Computed values

Formula & Space group & measured & Functional & Result \\
\hline
CoSb2O6 & P42/mnm & - & revPBE & v$_{L}$ 6.53 km s⁻¹; transverse sound velocity 3.62 km s⁻¹; Debye temperature (Θ$_{D}$) 516 K \\
MAX-phase AlTi$_{2}$N & - & longitudinal speed of sound 8700 m/s (211 MAX phase), transverse speed of sound 5100 m/s (211 MAX phase), Debye temperature 740 K (211 MAX phase, from elastic constants) & optB86b-vdW & v$_{L}$ 8.61 km s⁻¹; transverse sound velocity 5.28 km s⁻¹; Debye temperature (Θ$_{D}$) 736 K \\
berthierite (FeSb$_{2}$S$_{4}$) & Pnma, orthorhombic & Debye temperature 247 K (orthorhombic berthierite, ceramic, calorimetric, heat capacity below 6 K) & MS2 & v$_{L}$ 4.29 km s⁻¹; transverse sound velocity 2.62 km s⁻¹; Debye temperature (Θ$_{D}$) 314 K \\
B2 CsBr & - & longitudinal speed of sound 2.464 km/s (CsCl structure, polycrystal, derived from elastic constants and density, VRH average), transverse speed of sound 1.413 km/s (CsCl type, single crystal, 286 K, Hill average of single-crystal constants, ultrasonic pulse), Debye temperature 136 K (from elastic constants) & SCAN & v$_{L}$ 2.57 km s⁻¹; transverse sound velocity 1.48 km s⁻¹; Debye temperature (Θ$_{D}$) 143 K \\
RhHf & Pm$\bar{3}$m, cubic & RhHf (phase not stated): Debye temperature 270 K (calorimetric, annealed 3 h at 1600 C) & BLYP & v$_{L}$ 3.89 km s⁻¹; transverse sound velocity 1.36 km s⁻¹; Debye temperature (Θ$_{D}$) 172 K \\
wurtzite BeO & P63mc & longitudinal speed of sound 12.4 km/s, transverse speed of sound 7.345 km/s (bromellite, polycrystal, 298 K, ultrasonic interferometry), Debye temperature 1173 K (approximate) & DFT (LDA) & v$_{L}$ 12.0 km s⁻¹; transverse sound velocity 7.23 km s⁻¹; Debye temperature (Θ$_{D}$) 1264 K \\
MnGeO3 & Pbca & Debye temperature 230 K (orthopyroxene (enstatite type), calorimetric, from heat capacity between 15.6 and 29 K); MnGeO3 (ilmenite structure, R-3): longitudinal speed of sound 6.96 km/s (polycrystal), transverse speed of sound 3.61 km/s (polycrystal) & r2SCAN+rVV10 & v$_{L}$ 5.90 km s⁻¹; transverse sound velocity 3.04 km s⁻¹; Debye temperature (Θ$_{D}$) 441 K \\
Ca3Al2Si3O12 & Ia-3d & longitudinal speed of sound 9.29 km/s (grossular garnet, 300 K, isotropic average from elastic moduli), transverse speed of sound 5.498 km/s (295 K, Voigt-Reuss-Hill average of measured elastic constants), Debye temperature 819 K (298 K, from elastic constants) & BLYP & v$_{L}$ 8.93 km s⁻¹; transverse sound velocity 5.26 km s⁻¹; Debye temperature (Θ$_{D}$) 782 K \\
NiLaC$_{2}$ & Amm2, orthorhombic & Debye temperature 445 K (orthorhombic Amm2, calorimetric, low-temperature specific heat) & revTPSS & v$_{L}$ 6.14 km s⁻¹; transverse sound velocity 3.51 km s⁻¹; Debye temperature (Θ$_{D}$) 482 K \\
Ca2CuO3 & Immm & Debye temperature 521 K (single crystal, calorimetric, heat capacity) & r2SCAN+D4 & v$_{L}$ 7.21 km s⁻¹; transverse sound velocity 4.10 km s⁻¹; Debye temperature (Θ$_{D}$) 577 K \\
ThCr2Si2-type Pd$_{2}$BaAs$_{2}$ & - & Pd2BaAs2 (ThCr2Si2-type tetragonal, I4/mmm): Debye temperature 137 K (single crystal, calorimetric, specific heat) & RPBE & v$_{L}$ 3.61 km s⁻¹; transverse sound velocity 2.01 km s⁻¹; Debye temperature (Θ$_{D}$) 234 K \\
rock-salt LaN & Fm$\bar{3}$m, cubic & Debye temperature 300 K (B1, calorimetric, computed per mole of metal atoms only, low-temperature specific heat) & DFT (r2SCAN) & v$_{L}$ 5.77 km s⁻¹; Debye temperature (Θ$_{D}$) 405 K \\
orthorhombic I & - & Debye temperature 106 K (calorimetric, fitted to heat capacity curve) & revPBE+D3 & v$_{L}$ 2.39 km s⁻¹; transverse sound velocity 1.47 km s⁻¹; Debye temperature (Θ$_{D}$) 130 K \\
marcasite-type RuSb$_{2}$ & - & Debye temperature 359 K (single crystal, calorimetric, specific heat) & DFT-PBE & v$_{L}$ 5.01 km s⁻¹; transverse sound velocity 2.98 km s⁻¹; Debye temperature (Θ$_{D}$) 347 K \\
MgCu2-type Zn$_{2}$Zr & - & Debye temperature 327 K (cubic Laves phase, MgCu2 type, polycrystal, calorimetric, at 0 K, zero field) & vdW-DF2 & v$_{L}$ 4.61 km s⁻¹; transverse sound velocity 2.55 km s⁻¹; Debye temperature (Θ$_{D}$) 322 K \\
spinel CuRh2S4 & Fd-3m & - & rVV10 & v$_{L}$ 5.31 km s⁻¹; transverse sound velocity 2.48 km s⁻¹; Debye temperature (Θ$_{D}$) 320 K \\